First-principles data

B1 CdS(001) surface, 10.8 Å thick by vdW-DF2 → electron affinity (EA) 5.16 eV; vs experiment: CdS (P63mc): electron affinity = 4.8 eV (single crystal, photoemission)
PtS in P4_2/mmc, no. 131, V_Pt^{0}, 32-atom supercell at -0.75% equibiaxial strain parallel to (001), S-rich growth conditions by PET-MAD-S 1.6 (machine-learned potential) → energy of formation 1.00 eV
stishovite (SiO2) in P4_2/mnm, no. 136, (100) facet, 10.5 Å thick by HSE06@PBE → computed E_gap 6.69 eV; vs experiment: bulk SiO2 (P42/mnm): optical gap = 8.75 eV (single crystal, 290 K, optical absorption threshold)
MnFe2Co2 in Imm2, (010) surface, 5.2 Å film by GGA-PBEsol (remark: doubtful) → surface energy γ 3.26 J/m2
C in R-3m, no. 166, sheet, layer count 4 by rev-vdW-DF2 → mean nearest-neighbour distance 1.423 angstrom, height difference Δz between the highest and lowest atoms 10.46 angstrom, mean interlayer distance 3.488 angstrom
ScSbSe2Te in R3m, no. 160 by PBE+D3(BJ) → average volume per atom 26.1 Å^3/atom
P-AuBr, Pt_Au, dopant: Pt, 25% by rev-vdW-DF2 → a-axis lattice constant 4.007 angstrom, lattice parameter c 13.04 angstrom, mean dopant-site bond length (CN = 2) 2.435 angstrom, volume change per atom -5.011 %
Mg2CdHg2S5 in I-4m2 by DFT-LDA → computed smallest direct gap 0.843 eV
NiPtGeSi in P2_1/m, no. 11 by GGA-PBE → electronic DOS in a window of about ±0.2 eV centered on the Fermi energy 0.372 states/eV per atom
ZrHfN2 in P4/mmm, no. 123 by GGA-PBEsol → electronic DOS in a window of about ±0.4 eV centered on the Fermi energy 0.315 states/eV per atom, energy relative to the composition-weighted average of HfN and ZrN in their Fm-3m forms 2.890 meV per atom
InBP2(11-20) surface in R3m, no. 160, 7.3 Å thick by DFT-LDA → ionisation energy 5.21 eV
Sr4Li4AlSn3 in P3m1 by LAK → electronic DOS in a window of about ±0.4 eV centered on the Fermi energy 0.243 states/eV per atom
CuSr2O4(001) surface in I4/mmm, no. 139, 12.1 Å thick by MACE-MPA-0 (machine-learned potential) → surface energy γ 0.50 J/m2
In5GaN6 in P31m by PET-MAD-S 1.6+D3(BJ) (machine-learned potential) → ΔEf -0.25 eV/atom
Zn2InAl3O8 in Cm, Li substituting for Zn (site 2 of 2), 1 in 4 by GGA-PBE → a-axis lattice constant 17.18 angstrom, unit-cell parameter b 3.166 angstrom, lattice parameter c 5.524 angstrom, mean dopant-site bond length (CN = 4) 1.974 angstrom, volume change per atom -1.065 %
WTa(100) surface in Cmmm, no. 65, 8.0 Å thick by GGA-PBEsol → electronic DOS in a window of about ±0.2 eV centered on the Fermi energy 1.045 states/eV per atom